Computed values

crystal; space group; experimental value; method; calculated band gap [eV]
CsScGeI6; F-43m; -; GW (G₀W₀@HSE06); 3.32
Nb6C; P-1; -; r2SCAN; 0.00
rutile-type ZrO2; -; ZrO2 (P21/c): band gap = 5.5 eV; HSE06; 5.23
Ba2PtO2; I4/mmm; -; HSE06; 1.62
Cd4TeSe3; R3m; -; HSE06; 0.91
Cu3SiO4; C2; -; HSE06; 1.36
Sc2TiSi; Pbcm; -; r2SCAN; 0.00
InGaGeTe; Pmma; -; r2SCAN+rVV10; 0.00